Computed values

At the mBEEF level, triclinic ordered BaTe₁.₅S₀.₅ (P1, triclinic) shows an enthalpy of formation of -1.46 eV per atom.

At the HSE06 hybrid DFT level, monoclinic Ba₂Sb₂O₅ (P2₁/c, monoclinic) shows a V/N of 18.2 Å^3/atom.

Experimentally, unstrained Ir (Fm-3m) has a resistivity of 5.3 μΩ cm (293 K). According to r2SCAN meta-GGA, face-centered cubic Ir (biaxially strained by -1.6% in the (111) plane) has a resistivity ρ at 300 K of 4.3 micro-ohm cm.

According to PET-OMAD-S (machine-learned potential), tetragonal Sr₄GeS₅ (I4/mmm, tetragonal) has a second-order elastic constant C44 of 22.67 GPa, a Poisson's ratio (Voigt–Reuss–Hill average) of 0.252, a polycrystalline longitudinal sound velocity of 5.056 km/s, an isotropic aggregate V_S of 2.913 km/s and a Debye temperature from elastic constants of 328.0 K.

According to r2SCAN meta-GGA, monoclinic ZnMoO₄ (P2₁/c, monoclinic) (biaxially strained by -0.5% in the (001) plane) has an orientationally averaged refractive index in the long-wavelength limit of 1.521.

According to PET-MAD-S 1.6 (machine-learned potential), ZnAl2HfN4 (I-42m) has a lowest zone-center optical phonon frequency (negative if imaginary) of 177.7 1/cm.

At the DFT (PBEsol) level, rock-salt ZnO (Fm-3m) (+1% uniaxial strain along [001]) shows a lowest zone-center optical phonon frequency (negative if imaginary) of 198.8 1/cm.

According to r2SCAN meta-GGA, Ga3BNAs3 (Amm2) has a theoretical density of 5.510 g/cm³, a nearest-neighbor distance averaged over all atoms of 2.042 Å, a cell parameter a of 3.616 Å, a unit cell dimension b of 7.344 Å, a cell parameter along the c axis of 10.41 Å and an average B-site bond length (4 nearest neighbors) of 2.098 Å.

According to DFT-LDA, orthorhombic PF₃ (Ama2, orthorhombic) (under an applied pressure of 1 GPa) (remark: without LO-TO splitting) has a highest phonon wavenumber at q = 0 (without LO–TO splitting) of 831 1/cm.

When MnNb2O6 (Pbcn) is measured, the volume is 11.73 Å³/atom (diffraction). According to DFT (PBEsol), monoclinic MnNb₂O₆ (C2/m, monoclinic) has a V/N of 12.4 Å^3/atom.

According to MACE-MPA-0 (machine-learned potential), AgNaCdSiS4 (I-4) (on the lattice of AgCuCdSiS4) (remark: without LO-TO splitting) has a highest phonon wavenumber at q = 0 (without LO–TO splitting) of 524 1/cm.

According to HSE06 hybrid DFT, trigonal BaIrSiO₆ (P312, trigonal) has a lowest zone-center optical phonon frequency (negative if imaginary) of 87.73 1/cm.

At the r2SCAN meta-GGA level, rhombohedral SrSnS₂ (R-3m, rhombohedral) (lattice fixed to that of SrPbS₂) shows a nearest-neighbor distance averaged over all atoms of 3.004 Å and an average Sn-site bond length (6 nearest neighbors) of 2.998 Å.

At the r2SCAN meta-GGA level, monoclinic MgCd₅S₄Se₂ (Cm, monoclinic) (remark: without LO-TO splitting) shows a highest phonon wavenumber at q = 0 (without LO–TO splitting) of 324 1/cm.

According to PET-OMAD-S (machine-learned potential), half-Heusler MgPtSn has a K_0 of 95 GPa.

At the TM level, orthorhombic CaGaAlS₄ (Cmcm, orthorhombic) (remark: doubtful: the cell isn't fully relaxed) shows a calculated band gap of 1.79 eV.

According to DFT (PBEsol), trigonal LiPd₂Au₉ (P-3m1, trigonal) has an enthalpy of formation of -0.17 eV per atom.

According to HISS, MgLaYAl (F-43m) has a lowest zone-center optical phonon frequency (negative if imaginary) of 145.0 1/cm.

At the r2SCAN+rVV10 level, monoclinic Sn₂MnTe₄ (C2/m, monoclinic) shows a total magnetic moment per atom of 0.57 μB/atom.

According to r2SCAN meta-GGA, monoclinic Rb₂H₂Te (C2/c, monoclinic) has a cell parameter a of 10.61 Å, a unit cell dimension b of 6.006 Å, a cell parameter along the c axis of 10.46 Å, a theoretical density of 3.201 g/cm³, a nearest-neighbor distance averaged over all atoms of 2.426 Å and a conventional unit cell angle β of 110.7 deg.

Measurements on BeTe (zincblende, F-43m) find a band gap of 2.7 eV. At the DFT (PBEsol) level, BeTe (P42/mnm) shows a calculated band gap of 1.83 eV.

According to HSE06 hybrid DFT, tetragonal ordered Cs₀.₅K₀.₅MgAs (P4mm, tetragonal) has a calculated min. direct gap of 1.788 eV.

At the MS2 level, trigonal SrCaPCl (P3m1, trigonal) shows an enthalpy of formation of -1.79 eV per atom.

At the DFT-LDA level, cubic ordered Ta₀.₂₅Nb₀.₇₅C (Pm-3m, cubic) shows a V/N of 10.8 Å^3/atom.